Simulation summary

vdW-DF-cx gives cubic CaLaAuIn (No. 216) an elastic constant C44 of 29.60 GPa, a Poisson's ratio (Hill average) of 0.343, a longitudinal speed of sound in a polycrystal of 3.300 km/s, a transverse speed of sound in a polycrystal of 1.614 km/s and an elastic Debye temperature of 180.9 K.
GGA-PBEsol gives GaAl2PAs2 (Imm2) a volume of 21.9 Å³ per atom.
GGA-PBEsol predicts that orthorhombic HfNbFe (No. 74) has a volume of 16.2 Å³ per atom.
HSE gives cubic KLi$_2$P (No. 225) (remark: doubtful) a mean electron effective mass of 0.53 electron masses.
GGA-PBEsol gives tetragonal Mn$_3$Ni$_2$ (No. 123) (remark: doubtful) a transverse speed of sound in a polycrystal of 2.749 km/s and an elastic Debye temperature of 406.2 K.
In experiments on HgS (F-43m), the highest zone-centre phonon is 177 cm⁻¹ (film, optical spectra). r²SCAN predicts that beta-HgS (F-43m) (+2% biaxial strain in the (001) plane) (remark: without LO-TO splitting) has a highest zone-center phonon frequency of 160 cm⁻¹.
GGA-PBEsol gives La4Pt2Si5Ge (Fmm2) a density of states within about 0.4 eV of the Fermi level of 0.500 states/eV per atom, a shear modulus (Hill average) of 55.03 GPa, a Young's modulus (Hill average) of 139.5 GPa, a highest zone-centre vibration of the computed cell of 403.9 cm⁻¹, an energy of mixing from La2PtGe3 and La2PtSi3 in the Pmm2 structure of -4.923 meV/atom and a Poisson's ratio (Hill average) of 0.268.
GGA-PBEsol gives monoclinic Ag$_3$Al$_2$GaO$_6$ (No. 12) a formation energy of -1.77 eV per atom.
HISS+SOC predicts that tetragonal HfTaIn$_4$ (No. 123) (remark: without LO-TO splitting) has a highest zone-center phonon frequency of 169 cm⁻¹.
HSE gives monoclinic IrN$_2$ (No. 14) (-1.2% uniaxial strain parallel to [010]) a computed band gap of 1.14 eV.
r²SCAN gives trigonal Sc$_2$MnOs$_2$Sn (No. 164) a density of states within about 0.2 eV of the Fermi level of 0.280 states/eV per atom, a spin polarisation near the Fermi level of 18.03 % and a largest spin moment on one atom of 3.832 μB.
GGA-PBEsol predicts that hexagonal TiZn$_2$ (No. 189) (lattice parameters set to ScZn$_2$ values) (remark: doubtful: the average over energy may be far from the value at the Fermi level itself, and can even change the other way) has a density of states within about 0.2 eV of the Fermi level of 0.786 states/eV per atom.
AM05 gives tetragonal Ag$_5$Al (No. 123) (at 1.5 gigapascals) a volume of 16.2 Å³ per atom.
r²SCAN predicts that tetragonal In$_2$AlP$_2$As (No. 119) has a lowest optical phonon at the zone centre (negative if imaginary) of 59.68 cm⁻¹, a mean lattice thermal conductivity at 300 K of 22.50 W/(m K), a lattice thermal conductivity across the c axis at 300 K of 25.90 W/(m K) and a mean lattice thermal conductivity at 300 K with a single isotope of each element of 22.53 W/(m K).
r²SCAN predicts that orthorhombic FeIr$_5$ (No. 65) (ε = +2.4% along [100], all other strain components zero) has a mean distance to the nearest neighbour of 2.690 Å, a shortest distance from Fe to its first shell of neighbours of 2.670 Å and a longest distance from Fe to its first shell of neighbours of 2.751 Å.
GGA-PBEsol predicts that hexagonal LaIrSb (No. 194) has a formation energy of -0.78 eV per atom.
HSE gives rock salt LaS (No. 225) a density of states within about 0.4 eV of the Fermi level of 0.448 states/eV per atom and a highest zone-centre vibration of the computed cell of 264.4 cm⁻¹.
HSE gives BaAg2Al (R-3m) a volume of 27.4 Å³ per atom.
HSE12+SOC gives trigonal ordered Ta$_{0.5}$Nb$_{1.5}$CN (No. 156) a volume of 11.0 Å³ per atom.
In experiments on unstrained Ti2InC (P63/mmc), the band gap is 0 eV (a metal, no gap). r2SCAN+SOC predicts that Ti$_2$InC MAX phase (-2.25% uniaxial strain parallel to [0001]) has a computed band gap of 0.00 eV.
As measured, unstrained V3Ga (Pm-3n) has a band gap of 0 eV (a metal, no gap). HSE gives A15 V$_3$Ga (No. 223) (under biaxial strain of +3% in the (001) plane) a computed band gap of 0.00 eV.
HLE17 predicts that tetragonal CdCuZn$_2$ (No. 123) (remark: doubtful) has a mean Fermi velocity of 12.13 10⁵ m/s.
HSE predicts that monoclinic ordered ZnSiAs$_{1.5}$P$_{0.5}$ (No. 5) (remark: doubtful: it includes the strain energy of another functional's geometry) has an energy of mixing from ZnSiP2 and ZnSiAs2 in the I-42d structure of 3.755 meV/atom.
HSE predicts that VWTaO6 (P42nm) (remark: not the ground state; doubtful: it includes the strain energy of another functional's geometry) has a formation energy of -2.48 eV per atom.